CdZnGeS₄ in I-4, #82 was studied in PET-OMat-S+D3(BJ) (machine-learned potential), where its formation energy per atom equals -0.63 eV per atom.

Within r²SCAN, AuPSeS in P1, #1 (remark: doubtful: it includes the strain energy of another functional's geometry) is found to have a formation energy per atom of -0.13 eV per atom.

Within rVV10, Sc₂AsPS₈ in P1, #1 is found to have a formation energy per atom of -0.96 eV per atom.

Within HSE06+D3(BJ), Re3S4SeTe in Cm (remark: doubtful: it includes the strain energy of another functional's geometry) is found to have a formation energy per atom of -0.36 eV per atom.

Within LDA, Ca₂SnSe₂S in Imm2, #44 (remark: doubtful: it includes the strain energy of another functional's geometry) is found to have a formation energy per atom of -1.56 eV per atom.

V₂Cu₅Pd in C222, #21 was studied in optB86b-vdW (remark: not the ground state; doubtful: it includes the strain energy of another functional's geometry), where its formation energy per atom equals 0.11 eV per atom.

Within PET-OMAD-S (machine-learned potential), In2Ga3P3As2 in R3m is found to have a formation energy per atom of -0.26 eV per atom.

Within r²SCAN, YCuNiP₂ in I-4m2, #119 is found to have a formation energy per atom of -0.89 eV per atom.

Within vdW-DF2, Ca₂SrBr₆ in P-62m, #189 is found to have a formation energy per atom of -2.35 eV per atom.

Within r²SCAN+SOC, V3MoRu2 in P4/mmm is found to have a formation energy per atom of -0.29 eV per atom.

HP3-silicon disulfide was studied in GGA-PBEsol, where its formation energy per atom equals -0.67 eV per atom. Measurements on SiS2 (Ibam) find a formation enthalpy of -250 kJ/mol, or -0.88 eV/atom (298 K, thermochemical tables).

Within LDA, InCl₂Br in Cm, #8 (remark: doubtful: it includes the strain energy of another functional's geometry) is found to have a formation energy per atom of -1.25 eV per atom.

HfMo₂N₂ in Immm, #71 was studied in PET-MAD-S 1.6 (machine-learned potential), where its formation energy per atom equals -0.78 eV per atom.

Within r²SCAN, CsRbCaBrI₃ in Imm2, #44 is found to have a formation energy per atom of -2.03 eV per atom.

NbCu₂ in Immm, #71 was studied in HSE, where its formation energy per atom equals 0.15 eV per atom.

PbS₂ (lead(IV) sulfide) in I4/mcm, #140 was studied in PET-OMat-S (machine-learned potential), where its formation energy per atom equals -0.32 eV per atom.

In₂Ga₂As₃Sb in Amm2, #38 was studied in HSE, where its formation energy per atom equals -0.32 eV per atom.

ScCuIn in P6₃/mmc, #194 was studied in GGA-PBEsol, where its formation energy per atom equals -0.36 eV per atom.

Sc₂O₂IBr in C2/m, #12 was studied in HSE06+D3(BJ), where its formation energy per atom equals -3.02 eV per atom.

TiIrCoAl in F-43m, #216 was studied in RPA@PBEsol (remark: doubtful: it includes the strain energy of another functional's geometry), where its formation energy per atom equals -0.79 eV per atom.

Within PET-OMat-S (machine-learned potential), Ti₃As₄ in I-43d, #220 is found to have a formation energy per atom of -0.60 eV per atom.

Within r²SCAN+rVV10, BaTaNbO₆ in Cm, #8 is found to have a formation energy per atom of -3.18 eV per atom.

Within PET-MAD-S 1.6 (machine-learned potential), CaZnSi2N4 in I-4 is found to have a formation energy per atom of -1.15 eV per atom.

Al6Si5 in R-3c was studied in PET-MAD-S 1.6 (machine-learned potential), where its formation energy per atom equals 0.15 eV per atom.